Simulation summary

We ran LDA on La2InSn3Al4 [Amm2, No. 38] and found that its formation energy is -0.27 eV/atom.

We ran r²SCAN on NiCuAl2 [P4/mmm, No. 123] and found that its lowest optical phonon at the zone centre (negative if imaginary) is 101.4 cm⁻¹.

When Cd6SeTe5 [P-4m2, No. 115] is calculated with optB86b-vdW (remark: doubtful: it includes the strain energy of another functional's geometry), the formation energy is -0.39 eV/atom.

When Al3PAs2 [P63mc] is calculated with r²SCAN (remark: without LO-TO splitting), the highest zone-center phonon frequency is 459 cm-1.

When rutile VO2 [P42/mnm] (+2% uniaxial strain along [110]) is calculated with PET-OMat-S (machine-learned potential), the energy relative to the unstrained cell is 4.849 meV/atom and the uniaxial stress, positive in tension is 7.321 GPa.

When A15 Ta3Sn (-1.5% uniaxial strain along [111]) is calculated with GGA-PBEsol, the volume is 18.2 Å³/atom. In the lab, unstrained Ta3Sn (Pm-3n) shows a volume of 18.36 Å³/atom (diffraction).

We ran r²SCAN on Mg3Sc4Rh [P4/mmm, No. 123] and found that its density is 3.403 g/cm³, its mean distance to the nearest neighbour is 3.014 Å, its lattice constant a is 3.290 Å, its lattice constant c is 16.03 Å and its mean distance from the Rh site to its 8 nearest neighbours is 2.793 Å.

When CdPbSSe [P-6m2] is calculated with LDA, the mean electron effective mass is 0.10 m_e.

We ran GGA-PBEsol on wurtzite MnO [P63mc] (remark: not the ground state) and found that its density of states within about 0.2 eV of the Fermi level is 0.157 states/eV per atom, its mean Fermi velocity is 1.676 10⁵ m/s, its spin polarisation near the Fermi level is 11.38 % and its largest spin moment on one atom is 4.130 μB. Experiment gives MnO (Fm-3m) an ordered moment of 5 μB (for Mn, neutron diffraction).

We ran GGA-PBEsol on BaCaMo4O8 [Amm2, No. 38] (+3.6% uniaxial strain along [001]) and found that its lowest optical phonon at the zone centre (negative if imaginary) is 83.62 cm⁻¹.

We ran r²SCAN on CoAlGe [P4/nmm] and found that its density of states within about 0.2 eV of the Fermi level is 0.327 states/eV per atom, its spin polarisation near the Fermi level is 19.44 % and its largest spin moment on one atom is 0.665 μB.

When Co3NiMn4 [Im-3m, No. 229] is calculated with MACE-MPA-0 (machine-learned potential), the formation energy is -0.05 eV/atom.